Calculations on Ga3NAs2 [P3m1] (at 3 GPa) with DFT-PBEsol (remark: doubtful) yield a ρab (phonon-limited, 300 K) of 62.31 uOhm cm, a phonon-limited resistivity along the c axis at 300 K of 148.9 uOhm cm, an EPC constant λ of 0.189 and an electron mean free path (EMFP) at 300 K of 11.20 nm.

With DFT-r2SCAN, we obtain for Y3IrZn2Al3 [P-62m] a ρab (phonon-limited, 300 K) of 65.24 uOhm cm, a phonon-limited resistivity along the c axis at 300 K of 43.93 uOhm cm, an EPC constant λ of 0.681 and an electron mean free path (EMFP) at 300 K of 2.936 nm.

With DFT-r2SCAN, we obtain for CuMgBa [No. 129] a ρab (phonon-limited, 300 K) of 24.08 uOhm cm, an EPC constant λ of 0.438 and an electron mean free path (EMFP) at 300 K of 6.060 nm.

With DFT-PBEsol, we obtain for Zr3Cu4Si2 [P-62m] (remark: doubtful) a ρab (phonon-limited, 300 K) of 84.68 uOhm cm, a phonon-limited resistivity along the c axis at 300 K of 72.70 uOhm cm, an EPC constant λ of 0.309 and an electron mean free path (EMFP) at 300 K of 4.873 nm.

With DFT-r2SCAN, we obtain for MoTiSi4 [No. 123] a ρab (phonon-limited, 300 K) of 20.42 uOhm cm, a phonon-limited resistivity along the c axis at 300 K of 31.68 uOhm cm, an EPC constant λ of 0.467 and an electron mean free path (EMFP) at 300 K of 8.122 nm.

Calculations on face-centered cubic Pd (+0.75% biaxial strain in the (111) plane) with DFT-r2SCAN yield a ρab (phonon-limited, 300 K) of 9.960 uOhm cm, a phonon-limited resistivity along the c axis at 300 K of 9.556 uOhm cm, an EPC constant λ of 0.398 and an electron mean free path (EMFP) at 300 K of 7.546 nm. Measurements on unstrained Pd (Fm-3m) find a resistivity of 10.7 μΩ cm (291 K, conductivity). Measurements on unstrained Pd (fcc, Fm-3m) find a resistivity of 10.8 μΩ cm (273 K).

With DFT-PBEsol, we obtain for Ni2TiGe [No. 194] (on the lattice of ZrNi2Ge) a ρab (phonon-limited, 300 K) of 39.92 uOhm cm, a phonon-limited resistivity along the c axis at 300 K of 147.9 uOhm cm, an EPC constant λ of 0.489 and an electron mean free path (EMFP) at 300 K of 3.936 nm.

Calculations on AuPd [No. 164] with DFT-PBEsol (remark: doubtful) yield a ρab (phonon-limited, 300 K) of 8.432 uOhm cm. Measurements on AuPd (alloy, Fm-3m) find a resistivity of 23.53 μΩ cm (293 K, recommended value from a critical evaluation of measurements).

Calculations on Al2TaTi5C4 [No. 156] with DFT-r2SCAN yield a ρab (phonon-limited, 300 K) of 26.81 uOhm cm, a phonon-limited resistivity along the c axis at 300 K of 103.1 uOhm cm, an EPC constant λ of 0.271 and an electron mean free path (EMFP) at 300 K of 7.529 nm.

Calculations on AlZn2Y4Cd [No. 166] with DFT-r2SCAN yield a ρab (phonon-limited, 300 K) of 44.39 uOhm cm, a phonon-limited resistivity along the c axis at 300 K of 56.33 uOhm cm, an EPC constant λ of 0.402 and an electron mean free path (EMFP) at 300 K of 4.092 nm.

With DFT-r2SCAN, we obtain for InRh2Mg [No. 123] a ρab (phonon-limited, 300 K) of 4.170 uOhm cm, a phonon-limited resistivity along the c axis at 300 K of 4.197 uOhm cm, an EPC constant λ of 0.107 and an electron mean free path (EMFP) at 300 K of 32.45 nm.

Calculations on CaN2 [No. 139] with DFT-r2SCAN yield a ρab (phonon-limited, 300 K) of 19.74 uOhm cm, a phonon-limited resistivity along the c axis at 300 K of 10.86 uOhm cm, an EPC constant λ of 0.431 and an electron mean free path (EMFP) at 300 K of 7.500 nm.

With DFT-r2SCAN, we obtain for Ru2MoMg [No. 123] a ρab (phonon-limited, 300 K) of 19.79 uOhm cm, a phonon-limited resistivity along the c axis at 300 K of 54.29 uOhm cm, an EPC constant λ of 0.929 and an electron mean free path (EMFP) at 300 K of 10.48 nm.

Calculations on Hf2Ge [No. 140] with DFT-PBEsol yield a ρab (phonon-limited, 300 K) of 34.25 uOhm cm, a phonon-limited resistivity along the c axis at 300 K of 12.85 uOhm cm, an EPC constant λ of 0.258 and an electron mean free path (EMFP) at 300 K of 9.124 nm. As measured, it has a resistivity of 40 μΩ cm (polycrystal, 293 K, four-probe).

Calculations on Zr3TaC2N2 [No. 187] (on the lattice of TaNb3C2N2) with DFT-r2SCAN yield a ρab (phonon-limited, 300 K) of 32.99 uOhm cm, a phonon-limited resistivity along the c axis at 300 K of 23.06 uOhm cm, an EPC constant λ of 0.655 and an electron mean free path (EMFP) at 300 K of 5.622 nm.

Calculations on MoZrP [No. 189] with DFT-PBEsol yield a ρab (phonon-limited, 300 K) of 76.34 uOhm cm, a phonon-limited resistivity along the c axis at 300 K of 32.09 uOhm cm, an EPC constant λ of 0.266 and an electron mean free path (EMFP) at 300 K of 6.063 nm.

With DFT-r2SCAN, we obtain for SrPt3P [I4mm] (on the lattice of CaPt3P) a ρab (phonon-limited, 300 K) of 62.86 uOhm cm, a phonon-limited resistivity along the c axis at 300 K of 30.47 uOhm cm, an EPC constant λ of 0.645 and an electron mean free path (EMFP) at 300 K of 3.021 nm.

Calculations on GaTi6N [No. 148] with DFT-r2SCAN yield a ρab (phonon-limited, 300 K) of 110.5 uOhm cm, a phonon-limited resistivity along the c axis at 300 K of 59.41 uOhm cm, an EPC constant λ of 0.471 and an electron mean free path (EMFP) at 300 K of 2.167 nm.

With DFT-r2SCAN, we obtain for Al2Ni3ZnHf2 [No. 115] a ρab (phonon-limited, 300 K) of 45.17 uOhm cm, a phonon-limited resistivity along the c axis at 300 K of 47.44 uOhm cm, an EPC constant λ of 0.689 and an electron mean free path (EMFP) at 300 K of 3.423 nm.

With DFT-r2SCAN, we obtain for CuHfSc4 [No. 123] (on the lattice of Sc4HfAg) a ρab (phonon-limited, 300 K) of 85.92 uOhm cm, a phonon-limited resistivity along the c axis at 300 K of 282.6 uOhm cm, an EPC constant λ of 0.633 and an electron mean free path (EMFP) at 300 K of 1.880 nm.

With DFT-PBEsol, we obtain for Ta3Ti3N4 [P4mm] (on the lattice of Ta3W3N4) a ρab (phonon-limited, 300 K) of 26.18 uOhm cm, a phonon-limited resistivity along the c axis at 300 K of 220.9 uOhm cm, an EPC constant λ of 0.508 and an electron mean free path (EMFP) at 300 K of 3.447 nm.

Calculations on NbZrHf2N4 [No. 187] with DFT-r2SCAN yield a ρab (phonon-limited, 300 K) of 105.2 uOhm cm, a phonon-limited resistivity along the c axis at 300 K of 22.03 uOhm cm, an EPC constant λ of 0.710 and an electron mean free path (EMFP) at 300 K of 3.733 nm.

With DFT-PBEsol, we obtain for HfNi2Si2 [I4/mmm] (-2% uniaxial strain along [001]) a ρab (phonon-limited, 300 K) of 15.24 uOhm cm, a phonon-limited resistivity along the c axis at 300 K of 8.745 uOhm cm, an EPC constant λ of 0.309 and an electron mean free path (EMFP) at 300 K of 8.500 nm.

Calculations on Al4Ir5Ta [No. 123] with DFT-r2SCAN yield a ρab (phonon-limited, 300 K) of 4.736 uOhm cm, a phonon-limited resistivity along the c axis at 300 K of 5.304 uOhm cm, an EPC constant λ of 0.309 and an electron mean free path (EMFP) at 300 K of 50.10 nm.

With DFT-r2SCAN, we obtain for Zr2ZnN [No. 166] a ρab (phonon-limited, 300 K) of 34.42 uOhm cm, a phonon-limited resistivity along the c axis at 300 K of 51.99 uOhm cm, an EPC constant λ of 0.535 and an electron mean free path (EMFP) at 300 K of 4.418 nm.

With DFT-r2SCAN, we obtain for YTiRuAg [P4mm] a ρab (phonon-limited, 300 K) of 41.70 uOhm cm, a phonon-limited resistivity along the c axis at 300 K of 45.38 uOhm cm, an EPC constant λ of 0.543 and an electron mean free path (EMFP) at 300 K of 3.241 nm.

With DFT-PBEsol, we obtain for Mo7Ti [No. 123] a ρab (phonon-limited, 300 K) of 6.441 uOhm cm, a phonon-limited resistivity along the c axis at 300 K of 6.799 uOhm cm, an EPC constant λ of 0.295 and an electron mean free path (EMFP) at 300 K of 14.17 nm.

Calculations on Sn3RhLa [No. 107] with DFT-r2SCAN yield a ρab (phonon-limited, 300 K) of 30.82 uOhm cm, a phonon-limited resistivity along the c axis at 300 K of 26.97 uOhm cm, an EPC constant λ of 0.302 and an electron mean free path (EMFP) at 300 K of 8.975 nm.

With DFT-r2SCAN, we obtain for Ti4CN [No. 119] a ρab (phonon-limited, 300 K) of 27.92 uOhm cm, a phonon-limited resistivity along the c axis at 300 K of 30.52 uOhm cm, an EPC constant λ of 0.320 and an electron mean free path (EMFP) at 300 K of 5.436 nm.

With DFT-r2SCAN, we obtain for SnRh3 [No. 139] a ρab (phonon-limited, 300 K) of 49.55 uOhm cm, a phonon-limited resistivity along the c axis at 300 K of 67.02 uOhm cm, an EPC constant λ of 0.821 and an electron mean free path (EMFP) at 300 K of 2.526 nm.

Calculations on PtCaAs [No. 187] with DFT-r2SCAN yield a ρab (phonon-limited, 300 K) of 18.47 uOhm cm, a phonon-limited resistivity along the c axis at 300 K of 92.52 uOhm cm, an EPC constant λ of 0.610 and an electron mean free path (EMFP) at 300 K of 5.522 nm. Measurements on PtCaAs (tetragonal noncentrosymmetric PtCaAs type, I41md) find an electron–phonon coupling constant of 0.5 (ceramic, by McMillan's formula, specific heat and Tc).

Calculations on ZrTaAlC [P63mc] with DFT-r2SCAN yield a ρab (phonon-limited, 300 K) of 17.32 uOhm cm, a phonon-limited resistivity along the c axis at 300 K of 21.43 uOhm cm, an EPC constant λ of 0.276 and an electron mean free path (EMFP) at 300 K of 10.34 nm.